Calculated properties

Cd$_{4}$SSe$_{3}$ (#8) was studied in DFT-LDA, where its formation energy per atom equals -0.6 eV/atom.
yavapaiite-type MoBaP$_{2}$O$_{8}$ (+1.6% biaxial strain in the (001) plane) was studied in PET-OMat-S (machine-learned potential), where its V/N equals 15 Å³/atom. As measured, unstrained MoBaP2O8 (C2/m) has a volume of 14.06 Å³/atom (diffraction).
InBPSb (R3m) was studied in DFT (r2SCAN), where its lowest ω$_{opt}$(Γ) (< 0 if imaginary) equals 68.66 1/cm.
A 2D form of Sb$_{2}$S$_{3}$ was studied in DFT (PBE), where its lattice parameter a equals 3.918 Å, its mean NN distance equals 2.724 Å, its distance between the outermost atomic planes equals 6.515 Å, its shortest S–neighbor distance in the first coordination shell equals 2.678 Å and its distance from sulfur to the furthest atom in its first coordination sphere equals 2.906 Å.
Co$_{2}$RuNb (#25) was studied in PET-OMat-S (machine-learned potential), where its G$_{VRH}$ equals 108.2 GPa, its VRH-averaged elastic modulus E equals 278.8 GPa, its ν$_{H}$ equals 0.289, its longitudinal wave velocity of the polycrystalline aggregate equals 6.066 km/s, its polycrystalline transverse sound velocity equals 3.305 km/s and its Debye temperature from elastic wave velocities equals 465.9 K.
TiSnBa$_{2}$O$_{6}$ (#38) (+1.5% uniaxial strain along [001]) was studied in DFT (PBEsol), where its distance from tin to the furthest atom in its first coordination sphere equals 2.073 Å and its average lateral strain equals -0.266 %.
Within EAM (force field), AgNi (#187) (remark: without LO-TO splitting) is found to have a top zone-centre optical mode of 226 1/cm.
ScCo3C (Pm-3m) was studied in DFT (PBE), where its V/N equals 11 Å³/atom.
Within MACE-MPA-0+D3(BJ) (machine-learned potential), GaInLu$_{2}$Se$_{6}$ (#187) is found to have an incompressibility of 61 GPa.
Within PBE+D3(BJ), rhombohedral MoS$_{2}$ (-0.5% biaxial strain in the (0001) plane) is found to have a strain along the (0001) plane normal of 0.257 %.
Within DFT (r2SCAN), V$_{2}$BiYO$_{8}$ (#119) is found to have a net spin moment of 0.0 μB per atom.
Within DFT-LDA, rock salt PbTe is found to have an incompressibility of 49 GPa. Experimentally, it has a bulk modulus of 40.85 GPa (rock salt, single crystal, from stiffness constants).
Within hybrid DFT (HSE06), cuprite Cu$_{2}$O is found to have a calculated E$_{g}$^dir of 1.948 eV. As measured, it has a band gap of 2.1 eV (cuprite).
Within DFT (PBE), L10 FeNi (+1% biaxial strain in the (001) plane, other dimensions held) is found to have a lowest ω$_{opt}$(Γ) (< 0 if imaginary) of 198.3 1/cm.
RuSrO$_{3}$ (#140) was studied in hybrid DFT (HSE06), where its largest local magnetic moment (spin contribution) equals 1.137 Bohr magnetons. As measured, RuSrO3 (perovskite, Pnma) has an ordered moment of 1.4 μB (for Ru, neutron diffraction).
HfW2MoN2 (P4mm) was studied in rSCAN (remark: doubtful: it includes the strain energy of another functional's geometry), where its formation energy per atom equals -0.7 eV/atom.
Within DFT (PBEsol), CsCl-type PdAl is found to have an electronic DOS in a window of about ±0.2 eV centered on the Fermi energy of 0.315 states/eV per atom.
Within r2SCAN+D3(BJ), PtNbTe$_{4}$ (#10) (at 4.5 GPa) is found to have an electronic DOS in a window of about ±0.2 eV centered on the Fermi energy of 0.602 states/eV per atom.
CdAl2S4 (Fd-3m) (on the lattice of CdAl2Se4) was studied in PBEsol+D3(BJ), where its calculated energy gap equals 1.3 eV. In the lab, unstrained CdAl2S4 (I-4) shows a band gap of 3.82 eV (single crystal, 295 K, transmittance and reflectance).
MgGeO$_{3}$ (#155) (+1.6% biaxial strain in the (11-20) plane, other dimensions held) was studied in MACE-MPA-0 (machine-learned potential), where its E$_{strain}$ equals 6.044 meV/atom and its avg. in-plane stress (+ = tension) equals 5.839 GPa.
A 2D form of GaCl$_{3}$ (on the lattice of ScCl3) was studied in PW91, where its ionization potential (IP) equals 7.9 eV.
Within DFT (PBE), PtNa$_{2}$H$_{4}$ (#139) (-1.5% biaxial strain in the (100) plane) (remark: doubtful) is found to have a m$_{h}$* (harmonic average over directions) of 2.088 m_0.
Within MACE-MPA-0 (machine-learned potential), NbBiSr$_{2}$O$_{6}$ (#38) is found to have a formation energy per atom of -2.5 eV/atom.
Within MS2, HfV (P-6m2) is found to have an electronic DOS in a window of about ±0.2 eV centered on the Fermi energy of 0.732 states/eV per atom, an avg. Fermi velocity v$_{F}$ of 2.923 10⁵ m/s, a spin polarization P close to the Fermi level of 11.36 % and a largest local magnetic moment (spin contribution) of 1.323 Bohr magnetons.
cubic perovskite TiPbO$_{3}$ (started as Pm-3m) was studied in DFT (PBE), where its calculated E$_{g}$^dir equals 1.645 eV.
Within DFT (PBE), PbSi$_{3}$C$_{2}$Ge$_{2}$ (#156) is found to have a density ρ of 5.762 g/cc, a mean NN distance of 2.206 Å, a lattice parameter a of 3.208 Å, a c-axis lattice parameter of 14.90 Å and an average distance from the Pb site to its 10 nearest neighbors of 3.211 Å.
Within DFT (r2SCAN), Ni$_{4}$Pt$_{3}$CoSi$_{8}$ (#6) is found to have an electronic DOS in a window of about ±0.4 eV centered on the Fermi energy of 0.258 states/eV per atom.
Within DFT-LDA, Sb$_{2}$Te$_{3}$ (#166) is found to have a V/N of 31 Å³/atom. When it is measured, the volume is 31.24 Å³/atom (diffraction).
Mg$_{3}$SeTe$_{2}$ (#44) was studied in PET-MAD-S 1.6 (machine-learned potential), where its G$_{VRH}$ equals 14.83 GPa, its VRH-averaged elastic modulus E equals 39.50 GPa, its ν$_{H}$ equals 0.332, its longitudinal wave velocity of the polycrystalline aggregate equals 4.033 km/s, its polycrystalline transverse sound velocity equals 2.023 km/s and its Debye temperature from elastic wave velocities equals 214.8 K.
Ti$_{3}$HfO$_{8}$ (#12) (+1.5% uniaxial strain along [010]) was studied in PET-MAD-S 1.6 (machine-learned potential), where its V/N equals 11 Å³/atom.
AuNiB (Pmn21) was studied in DFT (PBE), where its V/N equals 12 Å³/atom.
SrSi$_{2}$ (#191) was studied in DFT (r2SCAN), where its V/N equals 23 Å³/atom. Measurements on SrSi2 (P4132) find a volume of 23.26 Å³/atom (diffraction).